Calculated properties

compound  space group  case  method  remark  result  experiment
PbCd2ZnSe4  P3m1  P = 3 GPa  HSE06@PBE  -  calculated electronic band gap 1.77 eV  -
Pt3NiSi4  Pmc21  (001) biaxial strain, ε = +1.5%  SevenNet-l3i5 (machine-learned potential)  -  energy difference ΔE with respect to the unstrained lattice 4.026 meV atom⁻¹; average in-plane stress (σxx + σyy)/2 (tensile > 0) 2.942 GPa  -
IrPt  Cmmm  -  revTPSS  -  DOS near EF (about ±0.2 eV) 1.164 states/eV per atom; ⟨vF⟩ 5.730 10⁵ m/s  -
Ni2CuSn  Ama2  (001) biaxial strain, ε = -0.5%  PBE  -  DOS near EF (about ±0.2 eV) 0.635 states/eV per atom; energy difference ΔE with respect to the unstrained lattice 0.392 meV atom⁻¹; average in-plane stress (σxx + σyy)/2 (tensile > 0) -1.094 GPa  -
Mn3Pt  P-4m2  (001)-plane biaxial strain: -2.25%, cell clamped out of plane  PBEsol  doubtful  energy difference ΔE with respect to the unstrained lattice 14.44 meV atom⁻¹  -
ordered W0.5Mo0.5O3  -  ultrathin sheet, strained -3% along both in-plane axes  LAK  -  calculated electronic band gap 0.33 eV  -
PbBi2HfO6  R3  -  MACE-MPA-0+D3(BJ) (machine-learned potential)  -  enthalpy of formation -2.04 eV atom⁻¹  -
Li2MgSb2O7  I4/mmm  -  SevenNet-l3i5+D3(BJ) (machine-learned potential)  -  lowest zone-centre optic mode frequency (negative when imaginary) -196.5 cm-1  -
Li2MgSi2O6  R-3  P = 12 GPa  PET-OMAD-S (machine-learned potential)  -  cell volume per atom 8.0 Å^3/atom  -
ScPb2NbO6  Amm2  -  MS2  -  harmonic mean of the directional hole effective masses 0.577 mₑ  -
TiCoNiSi6  P3m1  P = 5 GPa  PBE  -  cell volume per atom 13.8 Å^3/atom  -
Bi2RuFeO6  R3  (0001) biaxial strain, ε = +3%  PBE  doubtful  average in-plane stress (σxx + σyy)/2 (tensile > 0) 6.336 GPa  -
ordered Zr0.5Ti0.5Sn  Pmn21  (010) biaxial strain, ε = -1.5%  r²SCAN  -  cell volume per atom 21.4 Å^3/atom  -
ordered MoS0.5Se1.5  P-6m2  -  MACE-MPA-0+D3(BJ) (machine-learned potential)  -  cell volume per atom 19.6 Å^3/atom  -
Mg4V2O9  P-3c1  -  PBE+U  -  cell volume per atom 10.3 Å^3/atom  -
VCoSi  Pnma  (001) biaxial strain, ε = -1.5%  PET-OMAD-S (machine-learned potential)  -  energy difference ΔE with respect to the unstrained lattice 6.433 meV atom⁻¹; average in-plane stress (σxx + σyy)/2 (tensile > 0) -6.005 GPa  -
Ga2Al2N3Sb  Pm  -  LAK  -  calculated electronic band gap 0.00 eV  -
Na4VO4  I-4  -  PET-OMat-S (machine-learned potential)  -  lowest zone-centre optic mode frequency (negative when imaginary) 123.8 cm-1  -
Sr2HfRuO6  P4/mmm  P = 5 GPa  PBEsol  -  magnetic moment 0.03 μ_B/atom  -
SiGe  P63/mmc  -  GFN1-xTB (tight binding)  -  cell volume per atom 18.6 Å^3/atom  -
Sr2WCrO6  Fmmm  -  r²SCAN  -  largest on-site spin moment 2.670 μ_B  -
Zr5C2N3  R-3m  (0001) biaxial strain, ε = -3%  r²SCAN  -  cell volume per atom 12.0 Å^3/atom  -
TiSiO4 (titanium orthosilicate)  F-43m  -  PBEsol  -  lowest zone-centre optic mode frequency (negative when imaginary) 18.73 cm-1; relative permittivity εr (electronic contribution, averaged over directions) 2.597  -
zincblende zinc sulfide  -  +0.5% uniaxial strain parallel to [110]  PET-MAD-S 1.6 (machine-learned potential)  -  cell volume per atom 19.6 Å^3/atom  unstrained ZnS (F-43m): volume 19.09 Å³/atom (diffraction)